Computed values

PBEsol gives a (100)-oriented surface of palladium nickel silicide PdNiSi2 [P2_1] (9.0 Å film) a mean NN distance of 2.352 angstrom, a slab thickness d between the centres of the outermost atoms of 8.078 angstrom and a shortest nearest-neighbor distance of 2.309 angstrom.
r²SCAN gives a (0001)-oriented surface of hcp Cu (12.3 Å film) a mean density of states in a window of roughly ±0.2 eV centred on E_F of 0.324 states/eV per atom.
HSE06@PBE gives a (11-20)-oriented surface of Ga2AlPAs2 [P3m1] (10.0 Å film) a calculated E_g (direct) of 1.892 eV.
PBEsol predicts that a neutral As vacancy (site 4 of 5) in In4GaAs5 [Cm] (30-atom cell, from the pure elements) has an E_form of 2.27 eV.
PET-MAD-S 1.6 (machine-learned potential) predicts that a (110)-oriented surface of Hf-Mn-Co compound Hf2MnCo [P4/mmm] (8.8 Å film) has a specific surface energy of 2.57 J/m2.
MACE-MPA-0 (machine-learned potential) gives a neutral aluminum vacancy in Ru-Cu-Al compound RuCuAl4 [P4/mmm] (24-atom cell, from the pure elements) an E_form of 1.69 eV.
LAK predicts that Cu substituting for Ni in CoNi2Si6 [P-3m1] (25% Cu) has a mean density of states in a window of roughly ±0.4 eV centred on E_F of 0.208 states/eV per atom.
PET-MAD-S 1.6 (machine-learned potential) predicts that Hf6ZrTiC2N6 [Pm] has an atomic volume of 11.7 Å³ per atom.
r²SCAN predicts that the cadmium zinc oxide CdZn3O4 [P3m1] has a calculated largest energy gap near the Fermi level of 0.570 eV and a calculated energy gap between occupied and unoccupied states of 0.570 eV. When CdZn3O4 (alloy, P63mc) is measured, the band gap is 2.46 eV (film, near-band-edge luminescence).
PBEsol gives a (010)-oriented surface of lithium ruthenium antimonide Li2RuSb2 [Cmcm] (14.0 Å film) a mean NN distance of 2.728 angstrom, a slab thickness d between the centres of the outermost atoms of 11.81 angstrom and a shortest nearest-neighbor distance of 2.484 angstrom.
PBEsol predicts that phosphorus incorporated on the carbon sublattice in TaWCN [Pmm2] (1 in 8) has an a-axis length of 2.869 angstrom, a lattice constant b of 2.945 angstrom, a lattice parameter c of 5.099 angstrom, a mean distance between the dopant and its 6 nearest neighbours of 2.322 angstrom and a ΔV_atom/V_atom of 2.524 %.
HSE06@PBE gives the (010) surface of SnSiO4 [Cmmm] (12.9 Å film) an electron affinity (EA) of 5.35 eV.
MS2 gives orthorhombic ZnSiN2 [Pna2_1] (remark: doubtful: it includes the strain energy of another functional's geometry) a ΔE_f of -0.75 eV atom⁻¹.
PBEsol gives a (111)-oriented surface of L12 TiCo3 [Pm-3m] (10.2 Å film) a magnetic moment per atom of 0.72 Bohr magnetons per atom.
PBEsol gives the Co-Ir-Ga compound CoIrGa6 [Pmn2_1] a ΔE_f of -0.34 eV atom⁻¹.
PBE gives lead incorporated on the bismuth sublattice in bismuth antimonide BiSb [P2_1/m] (25% Pb) an a-axis length of 4.852 angstrom, a lattice constant b of 4.413 angstrom, a lattice parameter c of 6.445 angstrom, a mean distance between the dopant and its 6 nearest neighbours of 3.272 angstrom and a ΔV_atom/V_atom of -1.245 %.